{"formula": "BeMoN2", "sg": "P63mc", "xc": "HSE06", "computed lowest direct bandgap [eV]": 2.37, "computed Eg (with SOC) [eV]": 1.45}
{"formula": "KLiThTe₃", "sg": "Cmcm, #63", "xc": "r2SCAN+rVV10", "computed lowest direct bandgap [eV]": 2.06, "computed Eg (with SOC) [eV]": 1.73}
{"formula": "MgIn₂F₄", "sg": "C2/c, #15", "xc": "r²SCAN", "computed lowest direct bandgap [eV]": 1.57}
{"formula": "Y₂S₃", "sg": "C2/m, #12", "experiment": "Y2S3 (monoclinic, P21/m): band gap = 2.58 eV", "xc": "HSE06", "computed lowest direct bandgap [eV]": 2.89, "computed Eg (with SOC) [eV]": 2.53}
{"formula": "ordered SiTe₁.₅S₀.₅", "sg": "Cm, #8", "xc": "r2SCAN+rVV10", "computed lowest direct bandgap [eV]": 0.97, "computed Eg (with SOC) [eV]": 0.88}
{"formula": "NaAg₃ZrTe₄", "sg": "P4̄3m, #215", "xc": "r2SCAN+rVV10", "computed lowest direct bandgap [eV]": 2.23, "computed Eg (with SOC) [eV]": 1.75}
{"formula": "Fe₄(P₄O₁₃)(PO₄)(P₂O₇)", "sg": "P1̄, #2", "xc": "HSE06", "computed lowest direct bandgap [eV]": 0.42}
{"formula": "C₂₂H₃₀N₁₂NiO₈", "sg": "P1̄, #2", "xc": "HSE06", "computed lowest direct bandgap [eV]": 4.15}
{"formula": "CsSn₂Br₅", "sg": "I4/mcm, #140", "experiment": "optical gap = 3.3 eV (powder, diffuse reflectance)", "xc": "HSE06", "computed lowest direct bandgap [eV]": 3.30, "computed Eg (with SOC) [eV]": 3.02, "computed smallest same-k valence-to-conduction gap with SOC [eV]": 3.19}
{"formula": "ZnCrO4", "sg": "P21/c", "xc": "HSE06", "computed lowest direct bandgap [eV]": 3.61, "computed Eg (with SOC) [eV]": 3.58}
{"formula": "Rb₂Ag₄S₃", "sg": "C2/m, #12", "xc": "HSE06", "computed lowest direct bandgap [eV]": 0.94, "computed Eg (with SOC) [eV]": 0.93}
{"formula": "K₃AgCo₂Cl₈", "sg": "P3̄m1, #164", "xc": "HSE06", "computed lowest direct bandgap [eV]": 3.98}
{"formula": "NiTi(PO₄)₂", "sg": "P2₁/m, #11", "xc": "HSE06", "computed lowest direct bandgap [eV]": 4.18}
{"formula": "BaEuSi", "sg": "Pnma", "xc": "HSE06", "computed lowest direct bandgap [eV]": 0.14}
{"formula": "Cu₂CdGeTe₃Se", "sg": "Cm, #8", "xc": "HSE06", "computed lowest direct bandgap [eV]": 0.71, "computed Eg (with SOC) [eV]": 0.50, "computed smallest same-k valence-to-conduction gap with SOC [eV]": 0.55}
{"formula": "senarmontite (Sb₂O₃)", "experiment": "band gap = 4.2 eV (senarmontite); Sb2O3 (orthorhombic, Pccn): optical gap = 3.3 eV", "xc": "HSE06", "computed lowest direct bandgap [eV]": 4.34, "computed Eg (with SOC) [eV]": 4.03, "computed smallest same-k valence-to-conduction gap with SOC [eV]": 4.25}